Calculated properties

NiAs-type BaO (P63/mmc) | HLE16 | orientationally averaged effective hole mass (harmonic average) 1.171 mₑ
cubic TaNiAgAl (F-43m) | r2SCAN meta-GGA | cell volume per atom 15 A^3/atom
In2Ga5P3As4 (R3m), at 3 GPa | r2SCAN meta-GGA | calculated lowest direct band-gap energy E_dir 0.798 eV
monoclinic ordered Ba0.5Ca0.5Se0.5Te0.5 (Cm) | vdW-DF (remark: doubtful: it includes the strain energy of another functional's geometry) | energy per atom referenced to the R3m atomic arrangement 10.01 meV/atom
tetragonal TiMnFe2 (P4/mmm) | DFT (PBEsol) | softest optical mode frequency at q = 0 (negative if unstable) 167.1 cm^-1
orthorhombic V5InC2 (Immm) | PET-OMat-S (machine-learned potential) | cell volume per atom 12 A^3/atom
monoclinic BaMg2 (C2/c) | r2SCAN meta-GGA | DOS near EF (about ±0.4 eV) 0.878 states/eV per atom
Sc3HfAg4 (P4/mmm) | r2SCAN meta-GGA | formation energy from the elements -0.2 eV/atom
trigonal Sn3Pt2S10 (P-3m1) | HSE06+D3(BJ) | calculated lowest direct band-gap energy E_dir 1.949 eV
tetragonal ordered Rb0.5K0.5HI2 (I4) | DFT (PBEsol) | cell volume per atom 35 A^3/atom
C18H16N2O4 (P-1), -2% biaxial strain in the (100) plane | r2SCAN+D3(BJ) | calculated lowest direct band-gap energy E_dir 2.831 eV
Lu3Cu3SeS5 (P31m) | SOGGA (remark: doubtful: it includes the strain energy of another functional's geometry) | formation energy from the elements -1.3 eV/atom
Tl2VSCl5 (I4mm), on the lattice of Tl2TaSCl5 | rMS-RPBEl | effective mass of electrons 4.32 mₑ
tetragonal Re4FeAl5 (P4/mmm) | MN15-L | DOS near EF (about ±0.2 eV) 0.975 states/eV per atom
Cd5ZnSSe5 (P3m1), -1% biaxial strain in the (0001) plane | DFT (PBEsol) | cell volume per atom 26 A^3/atom
orthorhombic ErLuNi2Ga4 (Amm2) | HSE12 | calculated E_gap 0.0 eV
trigonal HfZrMoS6 (P312) | r2SCAN+D3(BJ) (remark: doubtful: a missing or small moment may come from starting with too little spin, or none) | DOS near EF (about ±0.4 eV) 0.641 states/eV per atom
monoclinic C4H8N2OS (P21/c) | HSE06+D3(BJ) | softest optical mode frequency at q = 0 (negative if unstable) 32.59 cm^-1
orthorhombic VOF2 (Imm2), up-down-up-down spin configuration | LDA+U | magnetic moment per atom 0.0 μB/atom
C14H16Cu2N8S4 (P-1), at 0.5 GPa | HSE06+D3(BJ) | cell volume per atom 10 A^3/atom [lab value: C14H16Cu2N8S4 (P-1) at ambient pressure: volume 11.05 Å³/atom (100 K, diffraction)]
cubic RePd12 (Im-3) | DFT (PBEsol) | DOS near EF (about ±0.4 eV) 1.195 states/eV per atom | Hill-averaged shear modulus GH 59.48 GPa | Hill Young's modulus EH 161.9 GPa | second-order elastic constant C11 285.8 GPa | second-order elastic constant C12 148.8 GPa | second-order elastic constant C44 54.14 GPa
C4Br6 (R-3m), at 4.5 GPa | r2SCAN+D4 | cell volume per atom 21 A^3/atom
triclinic V2MoS6 (P-1) | r2SCAN+rVV10 | density ρ 3.949 g/cm^3 | mean NN distance 2.304 Å | lattice constant a 6.479 Å | lattice parameter b 6.998 Å | unit-cell parameter c 7.843 Å | S-site bond length averaged over the 3 nearest neighbours 2.384 Å
trigonal Mo2RhS2Se4 (P3m1) | rVV10 | formation energy from the elements -0.4 eV/atom
tetragonal RbCo2Se2 (I4/mmm) | DFT-LDA | DOS near EF (about ±0.2 eV) 0.880 states/eV per atom | electron spin polarization in an energy window around EF 28.24 % | highest spin magnetic moment among all atomic sites 0.630 μB | magneto-crystalline anisotropy energy per atom (positive values indicate an easy axis) -0.167 meV/atom | Ku -1.417 MJ/m³ | orbital magnetic moment of the most magnetic element 0.017 μB [lab value: ordered moment 0.59 μB (single crystal, for Co, SQUID-VSM magnetisation)]
Te4As3PS2 (Cm) | rVV10 | cell volume per atom 27 A^3/atom
cubic MgYCu4 (F-43m) | DFT (PBEsol) | lattice constant a 7.127 Å | density ρ 6.740 g/cm^3 | mean NN distance 2.649 Å
tetragonal U4Te3O4 (I4/mmm), under uniaxial strain of +4.5% in the [001] direction | DFT (PBEsol) | magnetic moment per atom 0.9 μB/atom
cubic MgTiNi4 (F-43m) | EAM (force field) | K0 126 GPa
tetragonal TaW2Mo5 (P42/mmc) | EAM (force field) | K0 279 GPa
tetragonal CrMnAl2 (P4/mmm) | HSEsol (remark: doubtful) | Hill-averaged shear modulus GH 46.41 GPa | Hill Young's modulus EH 115.7 GPa | second-order elastic constant C11 166.3 GPa | second-order elastic constant C12 20.79 GPa | second-order elastic constant C13 71.72 GPa | second-order elastic constant C33 70.63 GPa
tetragonal PdF2, Pnnm before geometry optimization | SCAN+rVV10 | formation energy from the elements -1.3 eV/atom [lab value: formation enthalpy -495 kJ/mol (at 298 K, by solution calorimetry)]